- AlV intermetallic (#187), (11-20) surface, 8.2 Å thick: DFT-PBE E<sub>vac</sub> − E<sub>F</sub> 3.96 eV
- wurtzite InN (#186): r2SCAN0 theoretical direct gap E<sub>g</sub>,dir 1.394 eV; vs measured: band gap = 0.69 eV (wurtzite, 298 K)
- ordered Ge<sub>0.25</sub>Si<sub>0.75</sub> (#12): optB86b-vdW atomic volume 21.1 Å³/atom
- Sn<sub>3</sub>S<sub>4</sub>Se<sub>2</sub> (#12): SevenNet-0+D3(BJ) (machine-learned potential) ΔH<sub>f</sub> -0.50 eV atom⁻¹
- Li<sub>2</sub>CaGeO<sub>4</sub> (#121), (100) surface, 7.7 Å thick: HSE06@PBE theoretical electronic band gap 5.17 eV
- CsGeCl3 (R3m): DFT-PBEsol atomic volume 29.8 Å³/atom
- Ba4Zr2SnPbO12 (I4/mmm): SevenNet-0 (machine-learned potential) ΔH<sub>f</sub> -2.63 eV atom⁻¹
- α-GeSe (Pnma), sheet, 3 layers: RPBE ionization potential (IP) 4.47 eV; vs measured: GeSe (orthorhombic (GeS-type, Pnma)): ionisation energy = 5.47 eV (photoemission)